First-principles data

Q: What does vdW-DF-C09 give for PdAu₂In₄ in No. 166?
A: The cell volume per atom is 22 Å^3/atom.

Task: estimate the PET-OMAD-S (machine-learned potential) result for Li₂PbSi in No. 216.
Answer: cell volume per atom 20 Å^3/atom

Q: What does r2SCAN+D3(BJ)-ATM+SOC give for C4H20B4Cl2N2O6 in P-1 (at 3 GPa)?
A: The cell volume per atom is 8 Å^3/atom.

Task: estimate the PBEsol result for Fe₃Ni₅ in No. 123 (at p = 6 GPa).
Answer: cell volume per atom 10 Å^3/atom

Task: estimate the SOGGA11 result for Rh₄CuNiAl₆ in No. 12.
Answer: cell volume per atom 13 Å^3/atom

Q: What does r2SCAN give for kesterite Cu₂ZnSiS₄?
A: The cell volume per atom is 18 Å^3/atom.
Measurements on Cu2ZnSiS4 (Pmn21) find a volume of 18.26 Å³/atom (296 K, diffraction).

Task: estimate the r2SCAN result for Ti2AlN in P63/mmc (+0.75% biaxial strain in the (11-20) plane).
Answer: cell volume per atom 13 Å^3/atom

Q: What does PBEsol give for HfZrTi2Pd4Cu4Ga4 in I-42m (at 2.5 GPa)?
A: The cell volume per atom is 14 Å^3/atom.

Q: What does r2SCAN give for Zr₂Cu₃AgSi₄ in No. 21?
A: The cell volume per atom is 15 Å^3/atom.

Q: What does LDA give for FePt₂Ge in No. 225?
A: The cell volume per atom is 14 Å^3/atom.

Task: estimate the PET-OMat-S (machine-learned potential) result for CdH₁₂TeO₉ in No. 146 (at p = 3 GPa).
Answer: cell volume per atom 9 Å^3/atom

Task: estimate the optB88-vdW result for Sc₂Pt₆B in No. 225.
Answer: cell volume per atom 16 Å^3/atom

Q: What does PET-OMat-S (machine-learned potential) give for Mn2Ge in P63/mmc?
A: The cell volume per atom is 13 Å^3/atom.

Q: What does rVV10 give for Pb₃GeSe₄ in No. 6 (ordered variant in P1)?
A: The cell volume per atom is 31 Å^3/atom.

Task: estimate the r2SCAN result for Cs₂InBiBr₆ in No. 225 (+2% equibiaxial strain in (001)).
Answer: cell volume per atom 43 Å^3/atom

Task: estimate the r2SCAN result for Ta₄VW in No. 99.
Answer: cell volume per atom 17 Å^3/atom

Task: estimate the PBEsol result for Nb2PtLi3 in Pmm2.
Answer: cell volume per atom 16 Å^3/atom

Q: What does r2SCAN give for CsIrF₆ in No. 166 ([0001] axis strained uniaxially by -0.75%)?
A: The cell volume per atom is 18 Å^3/atom.

Q: What does PET-OMAD-S+D3(BJ) (machine-learned potential) give for MgZn₇O₈ in No. 8 (-0.8% equibiaxial strain in (100))?
A: The cell volume per atom is 12 Å^3/atom.

Task: estimate the r2SCAN result for CdSiP2 in I-42d (-1.6% uniaxial strain along [110]).
Answer: cell volume per atom 21 Å^3/atom

Task: estimate the rVV10 result for C4H4O2 in P21.
Answer: cell volume per atom 10 Å^3/atom
As measured, C4H4O2 (P21) has a volume of 10.67 Å³/atom (226 K, diffraction).

Q: What does r2SCAN+rVV10 give for Sc₆TeS₄ in No. 12?
A: The cell volume per atom is 20 Å^3/atom.

Q: What does PBEsol give for Zn2AgS4 in Fd-3m?
A: The cell volume per atom is 19 Å^3/atom.

Q: What does EAM (force field) give for FePd₅ in No. 155?
A: The cell volume per atom is 14 Å^3/atom.